Q: What does PBE+D3(BJ) give for In1 Sn1 in No. 194 ((11-20) in-plane biaxial strain of +0.5%)?
A: The cell volume per atom is 29.2 Å³/atom.

Task: estimate the PET-MAD-S 1.6 (machine-learned potential) result for ordered In$_{0.5}$Ga$_{0.25}$Al$_{0.25}$Sb in No. 25 (under uniaxial strain of +3% in the [010] direction).
Answer: cell volume per atom 32.5 Å³/atom

Q: What does DFT-PBEsol give for ordered InP$_{0.4}$As$_{0.6}$ in No. 8?
A: The cell volume per atom is 27.1 Å³/atom.

Q: What does PET-OMat-S (machine-learned potential) give for GaIn5P3As3 in P3m1?
A: The cell volume per atom is 27.1 Å³/atom.

Q: What does SevenNet-0 (machine-learned potential) give for gold ((001) in-plane biaxial strain of +4.5%)?
A: The cell volume per atom is 18.3 Å³/atom.
When unstrained Au (Fm-3m) is measured, the volume is 16.88 Å³/atom (293 K, diffraction).

Task: estimate the PET-MAD-S 1.6 (machine-learned potential) result for sillimanite (Al2SiO5) in Pnma (-1% uniaxial strain along [001]).
Answer: cell volume per atom 10.3 Å³/atom
In experiments on unstrained Al2SiO5 (Pnma), the volume is 10.35 Å³/atom (diffraction).

Q: What does DFT-PBE give for HfZr2N3 in I4/mmm?
A: The cell volume per atom is 12.0 Å³/atom.

Q: What does PW91 give for ordered Hf$_{0.25}$Ti$_{0.75}$O$_2$ in No. 115?
A: The cell volume per atom is 12.3 Å³/atom.

Q: What does DFT (r2SCAN) give for Ba2 O9 Sr1 Ti3 in No. 6?
A: The cell volume per atom is 12.6 Å³/atom.

Task: estimate the optB88-vdW result for N6 V1 Zr5 in No. 12.
Answer: cell volume per atom 11.8 Å³/atom

Task: estimate the MACE-MPA-0 (machine-learned potential) result for InGaAs2 in P3m1.
Answer: cell volume per atom 26.9 Å³/atom

Task: estimate the r2SCAN+rVV10 result for ScGaS3 in P3m1.
Answer: cell volume per atom 21.4 Å³/atom

Task: estimate the r2SCAN+rVV10 result for Ge1 Pb2 Sn2 in No. 44.
Answer: cell volume per atom 34.8 Å³/atom

Q: What does DFT-PBE give for Fe1 Ni6 Pt1 in No. 225?
A: The cell volume per atom is 11.7 Å³/atom.

Q: What does PBE+D3(BJ) give for Br4 Sb1 in No. 65?
A: The cell volume per atom is 31.9 Å³/atom.

Q: What does GFN1-xTB (tight binding) give for ordered Si$_{2.5}$Ge$_{0.5}$N$_4$ in No. 6 (under uniaxial strain of +3% in the [100] direction)?
A: The cell volume per atom is 11.7 Å³/atom.